PET-OMAD-S (machine-learned potential) predicts that In2GaAs2Sb in #156 has an E_f of -0.13 eV atom⁻¹. DFT-PBE gives AgZr5Sb3 in #193 (uniaxial strain ∥ [11-20]: +1.6%) a cell volume per atom of 21.8 Å³ per atom. DFT-r2SCAN gives PdPt3GeSi3 in #6 (uniaxial strain ∥ [010]: +2%) a maximum first-shell Pt–neighbour separation r_max of 3.023 Å and a mean transverse normal strain of -0.678 %. DFT-r2SCAN predicts that TiSnO3 in #38 (with the lattice vectors of GeTiO3) has an avg. NN distance r_NN of 1.918 Å. PET-MAD-S 1.6 (machine-learned potential) predicts that GeSiO4 in #82 has a lowest q = 0 optical phonon frequency ν_opt (minus sign if imaginary) of 157.5 cm^-1. DFT-r2SCAN predicts that B2NP in #156 (remark: without LO-TO splitting) has a highest-frequency Γ mode without LO–TO splitting of 970 cm^-1. DFT-PBE gives AlGa in #65 an electronic DOS in a window of about ±0.2 eV centered on the Fermi energy of 0.390 states/eV per atom. RPBE predicts that FeIrP in Amm2 has a magnetization M of 0.70 μB/atom. DFT-PBEsol predicts that Cu3Ni2 in #12 has a shortest center-to-vertex distance in the Ni coordination polyhedron of 2.439 Å and a maximum first-shell Ni–neighbour separation r_max of 2.516 Å. DFT-PBEsol gives CaCdZn2O4 in Amm2 a m_e* of 0.20 m_0. PBE+D3(BJ) predicts that W3MoS6Se2 in #8 (uniaxial strain ∥ [001]: -1.6%) (remark: doubtful) has a m_e* of 0.51 m_0. DFT-PBEsol predicts that Cu7InO4 in #12 (biaxially strained by +2.25% in the (001) plane) has a maximum first-shell Cu–neighbour separation r_max of 1.849 Å and a lattice strain Δd/d_0 of the (001) planes of -3.622 %. SevenNet-l3i5 (machine-learned potential) predicts that AlGaSc2O6 in #187 (biaxially strained by -1.2% in the (0001) plane) has a cell volume per atom of 10.8 Å³ per atom. r2SCAN+D3(BJ) gives Mg2SSe in #115 (+1.6% [001] uniaxial strain, lateral dimensions fixed) a calculated VBM–CBM gap of 3.46 eV. PBE+U gives V2NbNaO8 in #59 a calculated band gap on the k-point mesh, which may exceed the true gap (0 if below 0.1 eV) of 1.39 eV. DFT-r2SCAN gives NbLiSe3 in #5 a density of 5.045 g/cm³ and an avg. NN distance r_NN of 2.568 Å. DFT-PBE predicts that Ti2WHfSi4 in #6 (biaxially strained by +3% in the (010) plane) has an electronic DOS in a window of about ±0.2 eV centered on the Fermi energy of 0.537 states/eV per atom, an E_strain of 19.07 meV per atom and an average in-plane stress (tensile positive) of 6.549 GPa. DFT-PBE gives AuNaCs2Cl6 in #139 a lattice parameter along the a axis of 7.402 Å, a unit-cell parameter c of 11.92 Å, a density of 3.553 g/cm³, an avg. NN distance r_NN of 2.696 Å, a shortest center-to-vertex distance in the Cl coordination polyhedron of 2.337 Å and a maximum first-shell Cl–neighbour separation r_max of 2.612 Å. DFT-PBE predicts that AlInTa4C2 in #187 has an E_f of -0.49 eV atom⁻¹. DFT-PBE gives AgCo3 in #139 (ferromagnetic configuration) a lattice parameter along the a axis of 3.699 Å, a unit-cell parameter c of 7.371 Å, a density of 9.376 g/cm³ and an avg. NN distance r_NN of 2.611 Å. DFT-r2SCAN predicts that AuCu3-type Tl3Y has a cell volume per atom of 26.5 Å³ per atom. Measurements on Tl3Y (Pm-3m) find a volume of 25.63 Å³/atom (diffraction). DFT-r2SCAN predicts that Ag3BO3 in #155 (uniaxial strain ∥ [0001]: +1.2%) has a lattice parameter along the a axis of 10.05 Å, a unit-cell parameter c of 3.222 Å, a density of 6.758 g/cm³, an avg. NN distance r_NN of 1.717 Å, a shortest center-to-vertex distance in the B coordination polyhedron of 1.375 Å and a maximum first-shell B–neighbour separation r_max of 1.375 Å. In the lab, unstrained Ag3BO3 (R32) shows a = 9.873, c = 3.381 Å (single crystal, X-ray diffraction). DFT-PBE predicts that Mg3P2 in #224 (biaxially strained by -0.75% in the (111) plane) has a cell volume per atom of 21.6 Å³ per atom. In experiments on unstrained Mg3P2 (Pn-3m), the volume is 20.75 Å³/atom (diffraction). PET-MAD-S 1.6+D3(BJ) (machine-learned potential) gives Al3PAs2 in P3m1 an elastic constant C44 of 37.08 GPa, a Poisson's ratio (Voigt–Reuss–Hill average) of 0.259, a H_V (empirical estimate) of 6.393 GPa, a longitudinal wave speed c_L in a polycrystal of 6.255 km s⁻¹, a polycrystalline transverse sound velocity of 3.568 km s⁻¹ and a θ_D from elastic constants of 422.7 K. DFT-r2SCAN gives SnZnO2 in P3m1 a cell volume per atom of 16.3 Å³ per atom. DFT (LDA) predicts that WN in P63mc has an electronic DOS in a window of about ±0.4 eV centered on the Fermi energy of 0.390 states/eV per atom. DFT-PBE gives a sheet of TaAsBr (remark: without LO-TO splitting) a highest-frequency Γ mode without LO–TO splitting of 235 cm^-1. revTPSS gives cubic HfPbO3 in #221 (external pressure of 5 GPa) a cell volume per atom of 13.6 Å³ per atom. In the lab, HfPbO3 (Pbam) at ambient pressure shows a volume of 14.10 Å³/atom (100 K, diffraction). GFN1-xTB (tight binding) gives GaInN2 in #156 (uniaxial strain ∥ [1-100]: +2.4%) an E_strain of 2.728 meV per atom and a uniaxial tensile stress (negative in compression) of 2.442 GPa. DFT-PBEsol predicts that a sheet of ScSbI6 (remark: without LO-TO splitting) has a highest-frequency Γ mode without LO–TO splitting of 232 cm^-1. DFT-PBEsol gives HgCdSe2 in #156 (remark: doubtful) an elastic constant C44 of 11.80 GPa, a Poisson's ratio (Voigt–Reuss–Hill average) of 0.378, a longitudinal wave speed c_L in a polycrystal of 3.197 km s⁻¹, a polycrystalline transverse sound velocity of 1.415 km s⁻¹ and a θ_D from elastic constants of 155.4 K. MACE-MPA-0 (machine-learned potential) predicts that HfPtSe4 in P2/m (remark: doubtful: it includes the strain energy of another functional's geometry) has an E_f of -0.75 eV atom⁻¹.